ScAgH$_4$Cr$_2$O$_{10}$ [P$\bar{1}$, no. 2], neutral hydrogen interstitial (H$_{i}$), 36-atom cell by DFT-HSE06 (remark: doubtful: differences from other cells or methods may come from unequal k-meshes, smearings or other settings) → maximum spin magnetic moment on a single atom 0.821 μ_B
HfNb$_2$Cr$_2$N$_5$ [R3m, no. 160], molybdenum on the chromium site (Mo$_{Cr}$) (site 1 of 2), 1 in 8 by vdW-DF-cx → maximum spin magnetic moment on a single atom 2.396 μ_B
wolframite-type nickel(II) molybdate [P2/c, no. 13] by GAM (remark: not the ground state) → maximum spin magnetic moment on a single atom 1.504 μ_B [experiment: NiMoO4 (C2/m): ordered moment = 1.45 μB (for Ni, 1.5 K, neutron powder diffraction)]
In7GaPAs7 [P1], neutral In vacancy (site 3 of 7), 32-atom cell by DFT-r2SCAN → maximum spin magnetic moment on a single atom 0.273 μ_B